First-principles data

We ran HSE06+BSE on KAs4O6Br (P6/mmm) and found that its binding energy of the lowest direct exciton is 0.723 eV, its energy of the lowest bright exciton is 3.788 eV and its refractive index at 589 nm with excitons is 2.136.
When LaYCu2O4 (P-6m2) (2/2 SL) is calculated with HSE06+BSE (remark: doubtful), the binding energy of the lowest direct exciton is 0.955 eV, the energy of the lowest bright exciton is 3.304 eV and the refractive index at 589 nm with excitons is 2.327.
When LiNbO3-type MgTiO3 (ε_[0001] = -1%, uniaxial) is calculated with HSE06+BSE, the binding energy of the lowest direct exciton is 0.846 eV, the energy of the lowest bright exciton is 4.488 eV and the refractive index at 589 nm with excitons is 2.303. Measurements on unstrained MgTiO3 (geikielite (hexagonal), R-3) find a refractive index of 2.19 (mean index).
When LiO (P-62m) (ε_[1-100] = +1%, uniaxial) is calculated with HSE06+BSE, the binding energy of the lowest direct exciton is 3.281 eV.
When Na2MgC2O6 (R-3m) is calculated with G0W0+BSE, the binding energy of the lowest direct exciton is 2.313 eV and the refractive index at 589 nm with excitons is 1.597. As measured, Na2MgC2O6 (R-3) has a refractive index of 1.45 (at 589 nm, along c).
When SiO2 (C2) (ε_[100] = +1.5%, uniaxial) is calculated with HSE06+BSE, the binding energy of the lowest direct exciton is 1.599 eV and the refractive index at 589 nm with excitons is 1.493. When unstrained SiO2 (quartz, P3121) is measured, the refractive index is 1.54 (at 633 nm). When unstrained SiO2 (α-quartz, P3121) is measured, the exciton binding energy is 0.6 eV (single crystal, approximate, absorption edge minus first exciton peak).
We ran HSE06+BSE on MgSO4 (I41/amd) and found that its binding energy of the lowest direct exciton is 1.214 eV and its refractive index at 589 nm with excitons is 1.727. In experiments on MgSO4 (phase not stated), the refractive index is 1.56 (293 K).
When RbLiWO4 (I-4) is calculated with HSE06+BSE (remark: doubtful: the reference from which the result counts may be unsound), the binding energy of the lowest direct exciton is 2.793 eV.
We ran HSE06+BSE on GeS2 (P3121) (-1.5% equibiaxial strain in (0001)) and found that its binding energy of the lowest direct exciton is 0.334 eV, its energy of the lowest bright exciton is 2.770 eV and its refractive index at 589 nm with excitons is 2.813. Measurements on unstrained GeS2 (amorphous) find a refractive index of 2.2 (at 589 nm).
We ran G0W0+BSE on K2NiF4-type Ba2SnO4 (uniaxially strained by +4.5% along [100], zero transverse strain) and found that its binding energy of the lowest direct exciton is 0.507 eV, its energy of the lowest bright exciton is 4.466 eV and its refractive index at 589 nm with excitons is 2.027.
We ran HSE06+BSE on Sr2AlO3H (I4mm) (+1.5% biaxial strain in the (110) plane) and found that its binding energy of the lowest direct exciton is 0.639 eV, its energy of the lowest bright exciton is 5.132 eV and its refractive index at 589 nm with excitons is 2.021.
We ran HSE06+BSE on LiNbO3-type MgSiO3 (under 1.5 GPa pressure) and found that its binding energy of the lowest direct exciton is 0.574 eV, its energy of the lowest bright exciton is 7.115 eV and its refractive index at 589 nm with excitons is 1.813. Measurements on MgSiO3 (enstatite) at ambient pressure find a refractive index of 1.66 (at 589 nm, single listed value).